evGW0@r2SCAN gives ZrSeTe (I212121) a calculated band gap of 2.31 eV.
r2SCAN+D3(BJ) gives C8H6Te2 (P21/c) (external pressure of 0.5 GPa) a direction-averaged hole mass m_h (harmonic mean) of 1.098 m_e.
PET-OMat-S (machine-learned potential) predicts that Zr2NiGa3 intermetallic (R-3m) has a softest optical mode frequency at q = 0 (negative if unstable) of 91.10 cm-1.
DFT (PBEsol) gives Ga4AlInN6 (gallium aluminum indium nitride) (R3) a direction-averaged hole mass m_h (harmonic mean) of 0.427 m_e, a modulus of rigidity (Hill average) of 97.03 GPa, an E_Hill of 246.6 GPa, a single-crystal elastic constant C11 of 321.7 GPa and a single-crystal elastic constant C12 of 124.4 GPa.
DFT (r2SCAN) predicts that LiAuH2S2 (Pm) has an electron effective mass m* of 0.26 m_e.
hybrid DFT (HSE06) predicts that MnBSi (P21/m) has a calculated band gap of 0.00 eV.
hybrid DFT (HSE06) predicts that Ba2TiTaO6 (Fm-3m) has a calculated band gap of 0.00 eV.
PET-MAD-S 1.6 (machine-learned potential) predicts that La6Bi3PTe2 (C2/m) has a formation energy from the elements of -1.59 eV/atom.
BEEF-vdW predicts that CrMo4Ni intermetallic (P3m1) has a D(E) averaged from about 0.2 eV below to about 0.2 eV above E_F of 1.146 states/eV per atom, a spin polarisation in the vicinity of the Fermi level of -7.56 % and a maximum spin magnetic moment on a single atom of 0.640 μB.
hybrid DFT (HSE06) predicts that Bi2S3 (bismuth sulfide) (P-421c) has a strong optical absorption onset E_onset at 10 μm⁻¹ of 2.619 eV, a reflectance R at λ = 589 nm of 31.26 %, a refractive index at a wavelength of 589 nm of 3.536, an absorption index k at 589 nm of 0.027, a refractive index at a wavelength of 193 nm of 1.331 and an absorption index k at 193 nm of 2.287.
DFT (PBEsol) predicts that Ba2Hf13O22 (Cmce) has a D(E) averaged from about 0.4 eV below to about 0.4 eV above E_F of 0.284 states/eV per atom.
hybrid DFT (HSE06) gives CoCuIn intermetallic (I4mm) (external pressure of 8 GPa) a cell volume per atom of 13.2 Å³/atom.
CHGNet 0.3.0+D3(BJ) (machine-learned potential) gives Bi2Se2Te (R3m) (+1% biaxial strain in the (0001) plane) (remark: doubtful: it relaxed to a cell whose proportions differ from the given one's by over 8%) an E(ε) − E(0) of 0.305 meV per atom and an average in-plane stress (tensile positive) of 0.174 GPa.
DFT (PBEsol) predicts that LiIrPb2O6 (R3) has a formation energy from the elements of -1.15 eV/atom.
DFT (PBEsol) gives Cu2HgPbSe2Te2 (C2) a cell volume per atom of 27.5 Å³/atom.
MS0 predicts that Na2AgAuSe2 (sodium silver gold selenide) (P-6m2) has a formation energy from the elements of -0.61 eV/atom.
DFT (LDA) gives SnZrO3 (tin zirconium oxide) (P4mm) a direction-averaged hole mass m_h (harmonic mean) of 0.530 m_e.
SG4 gives Ta2Si (tantalum silicide) (I4/mcm) a D(E) averaged from about 0.2 eV below to about 0.2 eV above E_F of 0.545 states/eV per atom.
MACE-MPA-0+D3(BJ) (machine-learned potential) gives Bi3SbSeTe5 (Pm) (+1% (001) biaxial strain) an E(ε) − E(0) of 1.073 meV per atom and an average in-plane stress (tensile positive) of 0.525 GPa.
hybrid DFT (HSE06) predicts that CuAlS2 (copper aluminum sulfide) (P42/m) (remark: doubtful: the cell may not be fully relaxed) has a cell volume per atom of 25.8 Å³/atom. Experiment gives CuAlS2 (I-42d) a volume of 18.38 Å³/atom (diffraction).
PBEsol+DMFT predicts that YCoIn5 intermetallic (P4/mmm) has a calculated band gap of 0.00 eV.
DFT (PBEsol) gives ScNbMnFe (F-43m) a single-crystal elastic constant C12 of 106.6 GPa, a single-crystal elastic constant C44 of 51.88 GPa, a maximum spin magnetic moment on a single atom of 0.382 μB, a ν (Hill average) of 0.327, a longitudinal wave velocity of the polycrystalline aggregate of 6.115 km s⁻¹ and a polycrystalline transverse sound velocity of 3.102 km s⁻¹.
TASK gives AgMnInTe3 (silver manganese indium telluride) (Cm) (parallel magnetic moments) a magnetic moment per atom of 0.83 μ_B/atom.
DFT (PBEsol) gives TlCaSbBr6 (P312) a softest optical mode frequency at q = 0 (negative if unstable) of 15.03 cm-1, an average electronic part of the relative permittivity of 4.351 and an orientationally averaged refractive index in the long-wavelength limit of 2.086.